CsCl-type TlBr (Pm-3m): calculated and measured properties

Volume. Calculations give 31.29 Å³/atom with rev-vdW-DF2, 32.66 Å³/atom with PBE0, 31.96 Å³/atom with r²SCAN0, 29.96 Å³/atom with DFT-PBEsol, 28.21 Å³/atom with DFT (LDA), 33.26 Å³/atom with DFT-PBE, 31.43 Å³/atom with SCAN, 32.2 Å³/atom with PET-MAD (a learned potential that was trained on r²SCAN), at its own relaxed structure and not DFT's, 32.82 Å³/atom with DFT-HSE06, 33.01 Å³/atom with PBE+SOC, 31.9 Å³/atom with DFT-r2SCAN, 30.91 Å³/atom with MS2, 31.94 Å³/atom with PET-OMATPES (a learned potential that was trained on r²SCAN), at its own relaxed structure and not DFT's and 34.18 Å³/atom with LAK. Experiment gives 31.52 Å³/atom (diffraction).

Density. Calculations give 7.68 g/cm³ with r²SCAN+rVV10, 7.909 g/cm³ with DFT-PBEsol, 7.39 g/cm³ with DFT-r2SCAN, 7.096 g/cm³ with DFT-PBE, 7.77 g/cm³ with vdW-DF-cx and 7.19 g/cm³ with DFT-HSE06. In the lab it is 7.54 g/cm³ and 7.5 g/cm³ (298 K).

Formation energy. Calculations give -0.924 eV/atom with PBE0, -0.985 eV/atom with DFT-PBEsol, -0.837 eV/atom with DFT-PBE, -0.86 eV/atom with HSEsol, -0.981 eV/atom with r²SCAN-L, -0.832 eV/atom with revTPSS, -0.918 eV/atom with BEEF-vdW, with its ensemble's spread, -0.965 eV/atom with DFT (LDA), -0.918 eV/atom with BEEF-vdW, -0.846 eV/atom with vdW-DF3-opt2, -0.971 eV/atom with DFT-r2SCAN, -0.989 eV/atom with PET-MAD (a learned potential that was trained on r²SCAN), at its own relaxed structure and not DFT's, -0.98 eV/atom with RPA, on the r²SCAN+rVV10 structure and -0.91 eV/atom with DFT-HSE06. Experiment gives -172 kJ/mol, or -0.891 eV/atom (formation enthalpy, 298 K) and -173.2 kJ/mol, or -0.8975 eV/atom (formation enthalpy, 298.15 K).